In experiments on B6Ca (Pm-3m), the work function is 2.9 eV (thermionic emission). Calculations on B₆Ca(110) surface [No. 221] (5.9 Å thick) with LDA (remark: doubtful) yield an E_vac − E_F of 5.35 eV.

Calculations on the (111) surface of cubic Ag2O [Pn-3m] (8.2 Å film) with HSE06+D3(BJ) yield an ionization potential (IP) of 5.56 eV.

Calculations on a neutral interstitial O atom (Oᵢ) in C₅HfTa₄ [No. 12] (30 atoms/cell) with GGA-PBE yield a D(E) averaged from about 0.4 eV below to about 0.4 eV above E_F of 0.267 states/eV per atom.

Calculations on N₂TaW [No. 174] with GGA-PBEsol yield a V/N of 11.1 Å³/atom.

Calculations on a free-standing 2D crystal of GeS with PW91 (remark: doubtful: it relaxed to a cell whose proportions differ from the given one's by over 8%) yield an ionization potential (IP) of 5.16 eV.

With BLYP, we obtain for the (11-20) surface of MoRu [P-6m2] (5.5 Å film) (remark: doubtful: it includes the strain energy of another functional's geometry) a γ_surf of 2.08 J m⁻².

With MACE-MPA-0 (machine-learned potential), we obtain for CsH₆KMn [No. 216] a formation enthalpy of -0.16 eV/atom.

With GGA-PBE, we obtain for Cu₂HfSi₄Ti [No. 99] a V/N of 14.6 Å³/atom.

With MACE-MPA-0 (machine-learned potential), we obtain for a neutral As vacancy in In2AlP2As [P-3m1] (24-atom cell, from the pure elements) a defect formation enthalpy ΔH_f of 0.05 eV.

With r²SCAN, we obtain for CoFe(112̄0) surface [No. 187] (8.7 Å thick) a D(E) averaged from about 0.2 eV below to about 0.2 eV above E_F of 0.534 states/eV per atom and a maximum site-projected spin moment of 3.147 μ_B.

With HSE06@PBE, we obtain for a free-standing 2D crystal of GeS₂Se₄Sn₂ [No. 8] (number of layers: 2) a calculated E_gap of 0.88 eV.

With MACE-MPA-0 (machine-learned potential), we obtain for Sb substituting for S in wurtzite CdS [P63mc] (1 in 18) a substitution energy E_sub of 1.94 eV.

With r²SCAN, we obtain for a neutral Ga antisite on the In site (Ga_In) (site 1 of 3) in Al₄GaIn₇N₁₂ [No. 156] (relative to the pure elements, supercell of 24 atoms) a defect formation enthalpy ΔH_f of -1.08 eV.

Measurements on MoS2 (2H monolayer, P63/mmc) find an ionisation energy of 6.02 eV (monolayer, UPS). Calculations on a free-standing 2D crystal of 3R-MoS₂ [No. 160] (1 ML) with LDA yield an ionization potential (IP) of 6.17 eV.

Calculations on As₂MoP₂W [No. 1] with GGA-PBE yield a calculated E_gap of 0.00 eV.

Calculations on chalcopyrite As₂SiZn with PET-OMAD-S+D3(BJ) (machine-learned potential) yield a VRH shear modulus G of 44.04 GPa, a polycrystalline Young's modulus (Hill) of 111.3 GPa, a c11 of 118.3 GPa, a c12 of 59.00 GPa, a c13 of 59.43 GPa and a c33 of 114.4 GPa.

Calculations on a neutral O vacancy (site 3 of 6) in Mg3GaAlO6 [R3m] (44-atom cell, from the pure elements) with GGA-PBE yield a defect formation enthalpy ΔH_f of 5.67 eV.

With PBE+U, we obtain for the (100) surface of MgTiO3 [C2/m] (6.3 Å film) an electron affinity (EA) of 3.19 eV.

With r²SCAN, we obtain for GaInN₅Sc₃ [No. 8] a direction-averaged hole mass m_h (harmonic mean) of 0.480 m_e.

Calculations on a neutral Cu interstitial in WVS4 [P-6m2] (24-atom cell, from the pure elements) with PBE+D3(BJ) yield a defect formation enthalpy ΔH_f of -0.01 eV.

Calculations on AlAs₄Ga₃In₂Sb₂ [No. 5] with r²SCAN yield a direction-averaged hole mass m_h (harmonic mean) of 0.068 m_e and an E_mix (ref. InAl₂SbAs₂ and InGa₂SbAs₂, both Imm2) of 7.972 meV per atom.

With GGA-PBEsol, we obtain for a neutral O monovacancy (V_O) (next to 3 Cd and 3 Zn) in CdMgO₃Zn [No. 156] (relative to the pure elements, supercell of 24 atoms) a defect formation enthalpy ΔH_f of 3.30 eV.

With LDA, we obtain for alpha-Pt₂Si a D(E) averaged from about 0.2 eV below to about 0.2 eV above E_F of 0.253 states/eV per atom and an average Fermi velocity of 10.47 10⁵ m/s.

With HSE03, we obtain for a free-standing 2D crystal of GeS₂Se₂Sn [No. 10] (number of layers: 3) a calculated E_gap of 0.68 eV.

With GGA-PBEsol, we obtain for Ge₂Si₃Sn(112̄0) surface [No. 156] (H-terminated 6.0 Å slab) an ionization potential (IP) of 4.72 eV.

Calculations on CGe₂Si₂Sn [No. 156] with GGA-PBEsol yield an incompressibility of 90 GPa.

With GGA-PBE, we obtain for Br₂Cs₃H [No. 187] a lattice parameter a of 4.875 angstrom, a unit cell dimension c of 13.21 angstrom, a ρ_calc of 3.416 g/cm3, an average nearest-neighbour interatomic distance of 3.539 angstrom and a minimum distance between any two atoms of 3.431 angstrom.

Calculations on C replacing N (C_N) in MoN₂Ti [No. 164] (1/18 substitution) with GGA-PBE yield a D(E) averaged from about 0.4 eV below to about 0.4 eV above E_F of 0.390 states/eV per atom.

Experimentally, SrZnO2 (Pnma) has a band gap of 3.95 eV (nanostructure, optical absorption edge). With vdW-DF-C09, we obtain for SrZnO2 [Pnma] a calculated E_gap of 2.35 eV.

Measurements on the (110) surface of GaP (F-43m) find a surface energy of 0.94 J/m² ((110) face, fracture energy, fracture experiments). Calculations on the (110) surface of zinc-blende GaP [F-43m] (9.6 Å film) with GGA-PBEsol yield a γ_surf of 0.89 J m⁻².

With GGA-PBE, we obtain for AsCa₄I₂P(010) surface [No. 12] (6.5 Å thick) an ionization potential (IP) of 3.53 eV.

Measurements on Ca (Fm-3m) find a work function of 2.96 eV (photoelectric effect). Calculations on the (110) surface of fcc Ca [Fm-3m] (9.8 Å film) with r²SCAN yield an E_vac − E_F of 2.87 eV.